First-principles data

compound & symmetry & system & method & remark & result & expt. \\
\hline
Zn$_{2}$SrP$_{2}$ (0001) & P$\bar{3}$m1, trigonal & Zn-terminated, with P beneath, from the bulk band edges & DFT-HSE06 & - & ionization energy 4.8 eV & Zn2SrP2 (P-3m1): ionisation energy = 5 eV (powder, photoelectron yield spectroscopy) \\
CaReO4Cl·2H2O & Cmcm & (001) surface, ending in 2 H over 2 O, from the bulk band edges & DFT-r2SCAN & - & electron affinity 3.7 eV & - \\
Au$_{2}$NiF$_{8}$ (001) & P2$_{1}$/c, monoclinic & F-terminated, with F and Au beneath & r²SCAN+U & - & filled surface states above valence top 0.96 eV; tensile surface stress averaged over directions 0.4 N/m & - \\
Mg$_{2}$Ag$_{2}$SeO$_{6}$ (13$\bar{1}$) & C2/m, monoclinic & O-terminated, with 2 O beneath, from the bulk band edges & DFT-HSE06 & - & ionization energy 6.5 eV & - \\
Bi$_{2}$MgBa$_{2}$ & Cmc2$_{1}$, orthorhombic & vanadium at the magnesium position, in the growth environment that most promotes this defect & r²SCAN+rVV10 with HSE06 band edges & - & formation energy with Fermi level at valence band top (charge +3) 1.70 eV; formation energy with Fermi level at valence band top (charge +2) 1.08 eV; formation energy with Fermi level at valence band top (charge +1) 0.86 eV; formation energy with Fermi level at valence band top (charge 0) 1.05 eV; formation energy with Fermi level at valence band top (charge -1) 1.99 eV; formation energy with Fermi level at valence band top (charge -2) 3.42 eV & - \\
CdAg$_{2}$SiTe$_{4}$ (101) & I$\bar{4}$2m, tetragonal & terminated by half a layer of Cd, with Te beneath, from the bulk band edges & DFT-HSE06 & - & electron affinity 4.3 eV & - \\
Al$_{3}$Rh$_{2}$NiZr$_{2}$Hf (131) & Amm2, orthorhombic & NiAl-terminated, with Zr beneath and, on the other side, terminated by 2 Rh, with HfZr beneath & DFT-r2SCAN & - & mean surface energy 1.88 J/m²; mean tensile surface stress averaged over directions 1.8 N/m & - \\
TeSe5 & C2 & I on Se's site, site 4c at 0.11 0.61 0.34 & r²SCAN+rVV10 with HSE06 band edges & - & zero phonon line (hole capture at charge 0) 0.85 eV; relaxation energy (hole capture at charge 0) 0.33 eV; mean phonon energy (hole capture at charge 0) 9 meV; lower bound on the Huang Rhys factor (hole capture at charge 0) 36.5; classical barrier to nonradiative capture (hole capture at charge 0) 0.20 eV; emission peak if radiative (hole capture at charge 0) 0.51 eV & - \\
full-Heusler SnMnPd$_{2}$ & - & - & DFT-r2SCAN & - & net magnetic moment 1.1 μB/atom & saturation moment per atom = 1.06 μB (L2_1) \\
CuBaSeF (101) & P4/nmm, tetragonal & Se-terminated, with CuF beneath, from the bulk band edges & DFT-r2SCAN & - & electron affinity 2.1 eV & - \\
weberite-type calcium pyroantimonate & - & $\mathrm{Pm_{Ca}}$ center, multiplicity 4, Wyckoff letter c, fractional position 0.25, 0.25, 0.25 & DFT-HSE06 & 4f levels left out & transition level above valence band (+1/0) 3.76 eV; transition level below conduction band (+1/0) 0.02 eV & - \\
Ga$_{2}$SbAs (101) & I$\bar{4}$2d, tetragonal & terminated by half a layer of Ga, with Sb beneath & r²SCAN+rVV10 & - & surface energy 1.2 J/m2 & - \\
Cu8SiSe6 & Pmn21 & F on Se's site, site 2a at 0 0.5 0.61, in the growth that favours it most & r²SCAN with HSE06 band edges & By its imaginary polar vibration the perfect crystal would distort at 0 K, and these numbers are for the undistorted form & formation energy with Fermi level at valence band top (charge +1) 0.10 eV; formation energy with Fermi level at valence band top (charge -1) 2.40 eV & - \\
Sn$_{2}$CuBa (010) & Cmcm, orthorhombic & terminated by half a layer of Ba, with Cu beneath and, on the other side, terminated by half a layer of Ba, with Sn beneath & DFT-r2SCAN & - & mean surface energy 0.84 J/m²; mean tensile surface stress averaged over directions 0.1 N/m & - \\
lanthanum diarsenide (10$\bar{2}$) & P2$_{1}$/c, monoclinic & As-terminated, with LaAs beneath, from the bulk band edges & r²SCAN+rVV10 & - & electron affinity 4.2 eV & - \\
Al$_{2}$Ru$_{3}$Si$_{3}$ & P$\bar{1}$, triclinic & $\mathrm{Ru_{Al}}$ center, 2i site at (0.05, 0.64, 0.27), under the growth conditions most favorable for the defect & r²SCAN with HSE06 band edges & - & formation energy with Fermi level in mid gap 2.31 eV & - \\